{"compound": "YScInN3", "space_group": "Imm2", "method": "DFT (LDA)", "remark": "doubtful: it includes the strain energy of another functional's geometry", "formation energy [eV/atom]": -1.43}
{"compound": "perovskite KTaO3", "system": "(001) in-plane biaxial strain of +2%, no out-of-plane cell relaxation", "method": "PBE0", "calculated smallest direct gap [eV]": 4.674, "experiment": "unstrained KTaO3 (Pm-3m): smallest direct gap 4.15 eV (295 K, spectroscopic ellipsometry)"}
{"compound": "ZnSnO2", "space_group": "#99", "system": "constrained to the CdSnO2 lattice", "method": "r²SCAN+rVV10", "hole mass (harmonic mean over directions) [m_e]": 1.170}
{"compound": "TiWCN", "space_group": "#160", "method": "PET-OMAD-S (machine-learned potential)", "bulk modulus [GPa]": 292}
{"compound": "CdIn2S4", "space_group": "#42", "method": "HSE06@PBE", "calculated band gap [eV]": 2.27, "experiment": "CdIn2S4 (thiospinel, Fd-3m): band gap 2.3 eV (powder, UV-vis/NIR diffuse reflectance)"}
{"compound": "In3NAsSb", "space_group": "#156", "system": "(0001) in-plane biaxial strain of +1.6%, no out-of-plane cell relaxation", "method": "DFT (LDA)", "remark": "doubtful: it includes the strain energy of another functional's geometry", "energy relative to the unstrained cell [meV/atom]": 10.14}
{"compound": "HfNbO4", "space_group": "#7", "method": "PET-OMat-S (machine-learned potential)", "bulk modulus [GPa]": 202}
{"compound": "MoN2", "space_group": "#194", "method": "AM05", "bulk modulus [GPa]": 350, "experiment": "MoN2 (3-layer polytype, R3m): bulk modulus 77 GPa (powder, 300 K, synchrotron XRD in diamond-anvil cell)"}
{"compound": "CdFeO2", "space_group": "#123", "method": "DFT-PBEsol", "elastic constant C12 [GPa]": 152.3, "elastic constant C13 [GPa]": 129.6, "elastic constant C33 [GPa]": 203.6, "elastic constant C44 [GPa]": 39.83, "largest spin moment on one atom [μB]": 3.623, "Poisson's ratio (Hill average)": 0.381}
{"compound": "Pb2TiHfO6", "space_group": "P4mm", "method": "DFT-PBEsol", "volume [Å³/atom]": 13.2}
{"compound": "cubic HfO2", "space_group": "#225", "method": "r²SCAN0", "calculated smallest direct gap [eV]": 6.566, "experiment": "HfO2 (phase not stated): smallest direct gap 5.9 eV"}
{"compound": "Co7Cu", "space_group": "#12", "system": "uniaxial strain ∥ [001]: -0.5%", "method": "MACE-MPA-0 (machine-learned potential)", "energy relative to the unstrained cell [meV/atom]": 0.132, "uniaxial stress, positive in tension [GPa]": -0.756}
{"compound": "Ni3Si", "space_group": "#221", "system": "constrained to the Ni3Ge lattice", "method": "DFT-PBE", "largest spin moment on one atom [μB]": 0.000, "Poisson's ratio (Hill average)": 0.271, "longitudinal speed of sound in a polycrystal [km/s]": 6.024, "transverse speed of sound in a polycrystal [km/s]": 3.376, "elastic Debye temperature [K]": 496.2}
{"compound": "TiWCo4", "space_group": "Pmma", "method": "DFT-r2SCAN", "remark": "doubtful", "volume [Å³/atom]": 12.4}
{"compound": "MoSeTe", "space_group": "#186", "method": "rVV10", "calculated band gap [eV]": 0.63}
{"compound": "NbReS4", "space_group": "#187", "method": "LDA (VWN)", "magnetic moment [μB/atom]": 0.00}
{"compound": "CdZnSe2", "space_group": "#115", "method": "PBEsol+D3(BJ)", "calculated smallest direct gap [eV]": 0.797, "experiment": "CdZnSe2 (alloy, F-43m): band gap 2.1 eV (experimental value quoted from Adachi's 2009 compilation)"}
{"compound": "WMo3SeTe7", "space_group": "#6", "system": "ε = +1% along [100], all other strain components zero", "method": "PBE+D3(BJ)", "mean distance to the nearest neighbour [Å]": 2.711, "shortest distance from Se to its first shell of neighbours [Å]": 2.633, "longest distance from Se to its first shell of neighbours [Å]": 2.688}
{"compound": "Al3Ge2", "space_group": "#127", "method": "MACE-MPA-0 (machine-learned potential)", "remark": "without LO-TO splitting", "highest zone-center phonon [cm-1]": 273}
{"compound": "BaCuTeF", "space_group": "P4/nmm", "method": "RPBE+D3", "calculated smallest direct gap [eV]": 0.976, "experiment": "band gap 2.3 eV (298 K, bulk sample)"}
{"compound": "ScB2N3", "space_group": "#42", "method": "vdW-DF-cx", "volume [Å³/atom]": 9.7}
{"compound": "ZrWTi2N4", "space_group": "#164", "method": "PET-OMat-S (machine-learned potential)", "lowest optical phonon at the zone centre (negative if imaginary) [cm⁻¹]": 91.40}
{"compound": "In2Ga5AlN8", "space_group": "#156", "system": "+1.6% (0001) biaxial strain", "method": "HSE06@PBE", "calculated band gap [eV]": 1.59}
{"compound": "CaAuAs", "space_group": "#194", "method": "vdW-DF-cx", "volume [Å³/atom]": 22.2}
{"compound": "Ga6Se7", "space_group": "#11", "system": "+1% (001) biaxial strain", "method": "DFT-PBEsol", "longest distance from Se to its first shell of neighbours [Å]": 2.777, "strain normal to the (001) plane [%]": -1.008}
{"compound": "MgScS2I", "space_group": "I-4m2", "system": "+1.5% biaxial strain in the (001) plane, other dimensions held", "method": "PET-MAD-S 1.6 (machine-learned potential)", "energy relative to the unstrained cell [meV/atom]": 3.762, "mean in-plane stress, positive in tension [GPa]": 1.428}
{"compound": "alpha′-Ag3In", "system": "-0.8% (111) biaxial strain", "method": "DFT-PBE", "remark": "without LO-TO splitting", "highest zone-center phonon [cm-1]": 143}
{"compound": "SrCaRu2O6", "space_group": "#44", "system": "uniaxial strain ∥ [100]: +2%", "method": "DFT-PBEsol", "lattice constant a [Å]": 5.569, "lattice constant b [Å]": 7.673, "lattice constant c [Å]": 5.483, "density [g/cm³]": 6.036, "mean distance to the nearest neighbour [Å]": 2.053, "shortest distance from O to its first shell of neighbours [Å]": 1.958}
{"compound": "TiZrGe2", "space_group": "#38", "system": "constrained to the TiTaGe2 lattice", "method": "DFT-PBE", "density of states at the Fermi level [states/eV per atom]": 0.874, "mean Fermi velocity [10⁵ m/s]": 3.597}
{"compound": "PdCuIn", "space_group": "#156", "method": "MACE-MPA-0 (machine-learned potential)", "lowest optical phonon at the zone centre (negative if imaginary) [cm⁻¹]": 71.78}
{"compound": "SnGeSi2O8", "space_group": "#44", "method": "AM05", "electron effective mass [m_e]": 0.31}
{"compound": "MgY2NiAg", "space_group": "Cmmm", "method": "DFT-PBEsol", "longest distance from Ni to its first shell of neighbours [Å]": 3.113}